First-principles data

compound; space group; case; method; result; expt.
K2ZnSnTe4; I-42m; -; r2SCAN+rVV10; "rigidity modulus 14 GPa; tensile modulus 35 GPa"; -
ZrMoGe; Pnma; -; r2SCAN; bulk modulus 179 GPa; -
Zn7Ni8CrO16; C2/m; -; r2SCAN+U; formation enthalpy -1.4 eV atom⁻¹; -
AgPd3O4; Pm-3n; -; r2SCAN; formation enthalpy -0.5 eV atom⁻¹; -
ErPdSi; Pmmn; -; r2SCAN; bulk modulus 125 GPa; -
Hf2CP; P63/mmc; (0001) surface, slab: large; RPBE; H adsorption energy (RPBE) -1.233 eV; -
TlFeO3; Pnma; -; HSE06; "calculated smallest direct gap 2.03 eV; theoretical density 9.06 g/cm^3; ΔE vs. competing phases 54 meV atom⁻¹"; -
Y2ScN3; P-3m1; -; r2SCAN+rVV10; bulk modulus 184 GPa; -
GaNb3O9; Pmc2_1; -; r2SCAN; "theoretical density 5.21 g/cm^3; ΔE vs. competing phases 90 meV atom⁻¹; cohesive energy of the solid 6.32 eV atom⁻¹"; -
ScIrIn5; P4/mmm; (1 1 2)-oriented surface; r2SCAN; surface energy per unit area 0.8 J/m^2; -
Nb2Ni3Ga; P6_3/mmc; (0001)-oriented surface, slab: large; RPBE; F adsorption energy (RPBE) -1.595 eV; -
PdIn3; Cmcm; neutral Pd vacancy defect (VPd), Pd-rich; r2SCAN; ΔE_f 1.7 eV; -
TiV2O4; P-1; -; r2SCANh; "calculated smallest direct gap 1.27 eV; theoretical density 4.88 g/cm^3; ΔE vs. competing phases 62 meV atom⁻¹"; -
B1 YAs; -; -; r2SCAN; formation enthalpy -1.8 eV atom⁻¹; formation enthalpy -1.68 eV/atom (298 K, thermochemical tables)
Mg2TaN3; Cmc2_1; (1 0 0)-oriented surface; r2SCAN; ionisation energy 4.9 eV; -
ZnSb2F8; C2/m; -; r2SCAN; cell volume per atom 15 Å³/atom; -
pyrochlore Y2Ge2O7; Fd-3m; -; HSE06; formation enthalpy -2.7 eV atom⁻¹; -
Zr4C3; C2/m; -; r2SCAN; "theoretical density 6.38 g/cm^3; ΔE vs. competing phases 116 meV atom⁻¹; cohesive energy of the solid 7.32 eV atom⁻¹; Fermi-level density of states 0.32 per eV per atom"; -
CeIrSiN; P4/nmm; neutral N vacancy defect (VN); r2SCAN; change in total cell magnetization due to one vacancy 1.82 Bohr magnetons; -
ordered Mg0.25Cd0.25Zn0.5O; I-42m; -; G0W0 from r2SCAN (with r2SCAN's spin-orbit coupling added); "smallest direct bandgap in single-shot GW (G₀W₀) with spin–orbit effects 2.89 eV; calculated direct QP gap minus fundamental QP gap (G_0W_0, SOC included) 0.00 eV"; -
Ca2PdIn8; P4/mmm; -; BEEF-vdW; cell volume per atom 26 Å³/atom; -
ordered Ta0.5Nb0.5ON; P2_1; -; r2SCAN; formation enthalpy -2.1 eV atom⁻¹; -
MgHgZn2Se4; I-4; -; r2SCAN+rVV10; cell volume per atom 25 Å³/atom; -
BiInTe; Pnma; -; r2SCAN; "theoretical density 6.91 g/cm^3; ΔE vs. competing phases -8 meV atom⁻¹; cohesive energy of the solid 2.64 eV atom⁻¹"; -